According to PBEsol+DMFT, Ti8Mo2NiPt (space group I4/mmm) (-1.5% biaxial strain in the (100) plane) has a calculated E$_{gap}$ of 0.00 eV.

According to PBEsol, Rh3Cd2Sb (space group P-3m1) has a calculated E$_{gap}$ of 0.00 eV.

According to HSE06, HfTiS4 (space group C2/c) has a calculated E$_{gap}$ of 1.22 eV.

At the r²SCAN+D3(BJ) level, K$_4$H$_2$ClBr (space group P2/m) shows a calculated E$_{gap}$ of 4.21 eV.

According to LDA, HfZrTi$_2$N$_4$ (space group I4/mmm) has a calculated E$_{gap}$ of 0.00 eV.

According to PBEsol, LuScGe$_2$O$_7$ (space group C2) has a calculated E$_{gap}$ of 3.98 eV.

According to r2SCAN, RhPt$_5$ (space group P4/mmm) has a calculated E$_{gap}$ of 0.00 eV.

At the rSCAN level, ZnPtSb (space group F$\bar{4}$3m) shows a calculated E$_{gap}$ of 0.00 eV.

According to LDA (VWN), CaCuAl (space group P$\bar{6}$2m) has a calculated E$_{gap}$ of 0.00 eV.

At the GW (G0W0@HSE06) level, ScInF6 (space group Fm-3m, cubic) shows a calculated E$_{gap}$ of 10.63 eV.

According to LAK, VMo$_3$ (space group Immm) has a calculated E$_{gap}$ of 0.00 eV.

At the HISS+SOC level, pyrargyrite (Ag$_3$SbS$_3$) shows a calculated E$_{gap}$ of 2.22 eV. Experiment gives it an optical gap of 1.93 eV (pyrargite, single crystal, 300 K, absorption edge).

At the HSEsol level, ZrO$_2$ (space group C2/m) shows a calculated E$_{gap}$ of 5.61 eV. Experimentally, ZrO2 (P21/c) has a band gap of 5.5 eV.

According to WC, K$_3$TaO$_8$ (space group I$\bar{4}$2m) has a calculated E$_{gap}$ of 3.07 eV.

According to GW (G0W0@PBE), PtSi (space group Pm$\bar{3}$m) (lattice fixed to that of RuSi) has a calculated E$_{gap}$ of 0.00 eV. Experiment gives unstrained PtSi (phase not stated) a band gap of 0 eV (metallic, no gap).

According to HSE06, YAgTe2 (space group P3m1) has a calculated E$_{gap}$ of 1.78 eV.

At the B1WC level, K$_2$IBr$_3$ (space group C2/m) shows a calculated E$_{gap}$ of 3.11 eV.

According to r²SCAN+D3(BJ)-ATM, FrScSe$_2$ (space group R$\bar{3}$m) (lattice fixed to that of FrLuSe$_2$) has a calculated E$_{gap}$ of 1.82 eV.

At the LDA level, Al$_2$In$_2$NPAs$_2$ (space group Amm2) shows a calculated E$_{gap}$ of 0.00 eV.

According to LDA, Sc$_2$GaP (space group R$\bar{3}$m) has a calculated E$_{gap}$ of 0.00 eV.

According to r²SCAN+D3(BJ)-ATM, HfTi3Sn8 (space group P422) has a calculated E$_{gap}$ of 0.00 eV.

At the HSE06 level, γ-NaAlO$_2$ shows a calculated E$_{gap}$ of 5.47 eV.

At the PBE0 level, SnGeSi$_4$ (space group I$\bar{4}$m2) shows a calculated E$_{gap}$ of 1.54 eV.

According to r2SCAN, B3 BeS ((001) biaxial strain, ε = -1.5%) has a calculated E$_{gap}$ of 3.44 eV. Experimentally, unstrained BeS (F-43m) has a band gap of 5.5 eV.